DFT results

Experimentally, SrO (Fm-3m) has a volume of 17.19 Å³/atom (298 K, diffraction). At the rigid-ion Morse (force field) level, SrO (strontium oxide) (P63/mmc) shows a volume per atom of 17.2 Å^3/atom. According to vdW-DF-C09, Y2Si2CN6 (Immm) (remark: doubtful: the gap is so narrow that the bands may be inverted) has a harmonic mean of the directional hole effective masses of 0.663 m_e. At the DFT (PBEsol) level, LiScPb2O6 (R3) shows a lowest zone-center optical phonon frequency (negative if imaginary) of 118.3 cm-1. According to r²SCAN+rVV10, Nb3Ru (Fm-3m) has a DOS within ~0.2 eV of E_F of 0.552 states/eV per atom and an avg. Fermi velocity v_F of 5.529 10⁵ m/s. At the optPBE-vdW level, ordered In0.25Ga0.75P0.75Sb0.25 (P3m1) (+1.6% isotropic strain within the (11-20) plane) shows an elastic strain energy of 4.493 meV atom⁻¹ and an average of the two in-plane principal stresses (tension taken as positive) of 1.902 GPa. According to r²SCAN+rVV10, NbCu5 (Cmmm) has an E_f of 0.11 eV/atom. According to r2SCAN meta-GGA, Os2O5 (C2/m) has a DOS within ~0.2 eV of E_F of 0.322 states/eV per atom, a Hill-averaged shear modulus G_H of 55.52 GPa, a Hill-averaged Young's modulus of 147.6 GPa, a VRH Poisson's ratio of 0.329, an isotropic aggregate V_P of 5.060 km/s and an isotropic aggregate V_S of 2.556 km/s. At the DFT (PBEsol) level, NbNi (P4/mmm) (on the lattice of VNi) shows a lowest zone-center optical phonon frequency (negative if imaginary) of 238.5 cm-1. According to PET-MAD-S 1.6 (machine-learned potential), LiY2Ag (P4/mmm) has a lowest zone-center optical phonon frequency (negative if imaginary) of 78.43 cm-1. At the HISS level, CsRbNaAlH6 (F-43m) (-1% biaxial strain in the (001) plane) shows a theoretical minimum direct band gap of 4.197 eV. At the r²SCAN+SOC level, Ti3Zn2Ga (P-3m1) (in the unit cell of Sc3Zn2Ga) shows a DOS within ~0.2 eV of E_F of 0.909 states/eV per atom. According to WC, AcRhH6 (R-3m) has a theoretical minimum direct band gap of 2.336 eV. According to revTPSS, Y2ZrAl6 (P6/mmm) (on the lattice of Sc2ZrAl6) has a DOS within ~0.2 eV of E_F of 0.306 states/eV per atom. At the r2SCAN meta-GGA level, Al4Si3GeP4 (Cm) shows an E_f of -0.43 eV/atom. At the rVV10 level, BiScSeTe2 (R-3m) shows a conduction-band effective mass of 0.14 m_e. At the HSE06 hybrid DFT level, ordered Cs0.5Rb0.5Se (Pmc21) shows a theoretical bandgap of 2.21 eV. According to HSE06 hybrid DFT, SnCd5S2Te4 (Cm) (in the unit cell of SnGe5S2Te4) has a theoretical bandgap of 0.00 eV. At the SevenNet-l3i5 (machine-learned potential) level, Hg3Te2Cl2 (I213) shows an E_f of -0.43 eV/atom. At the r2SCAN meta-GGA level, ordered CdSnP1.5Sb0.5 (C2) (+3% isotropic strain within the (010) plane) shows a volume per atom of 28.3 Å^3/atom. According to r2SCAN meta-GGA, NaCd2GaS4 (I-42m) has a harmonic mean of the directional hole effective masses of 0.514 m_e. At the HSE06 hybrid DFT level, Mg2GaSi (Amm2) (remark: without LO-TO splitting) shows an ω_max(Γ) of 344 cm-1. At the MACE-MPA-0 (machine-learned potential) level, Pt3Al (Pm-3m) (-0.75% uniaxial strain along [111]) shows a volume per atom of 15.0 Å^3/atom. According to HSE06 hybrid DFT, BaZn2O3 (Immm) (in the unit cell of SrZn2O3) has a theoretical bandgap of 3.34 eV. At the DFT (PBEsol) level, LaYSc2Au4Al4 (C2/m) shows a Θ_D (elastic) of 304.4 K. At the DD-r²SCANH level, Y2LuAlS6 (R3) shows a theoretical minimum direct band gap of 3.904 eV. At the HISS level, ordered Ba0.5Ca0.5Ga2O4 (Imm2) (at a pressure of 20 GPa) shows a theoretical bandgap of 6.28 eV. At the r2SCAN meta-GGA level, CaMg2CdO4 (Cmmm) (-3% isotropic strain within the (001) plane) shows a volume per atom of 11.2 Å^3/atom. At the DFT-LDA level, TiO3 (P6322) (on the lattice of IrO3) (remark: doubtful: the run may have ended in a false, metastable or unconverged electronic or spin state) shows a net spin moment of 0.00 μB per atom. At the r2SCAN meta-GGA level, SrNiSiN (P4/nmm) (in the unit cell of SrNiGeN) shows a mean nearest-neighbour distance of 2.109 Å and a first-shell ⟨d⟩ at the Si site of 1.705 Å. At the PET-MAD-S 1.6 (machine-learned potential) level, Rh2Cu3 (R-3m) (+1% isotropic strain within the (0001) plane) (remark: without LO-TO splitting) shows an ω_max(Γ) of 242 cm-1. According to DFT (PBEsol), Mg2GeSiP4 (I-4) has a Θ_D (elastic) of 409.7 K. At the r²SCAN+D3(BJ) level, 3R-niobium disulfide shows a volume per atom of 19.4 Å^3/atom.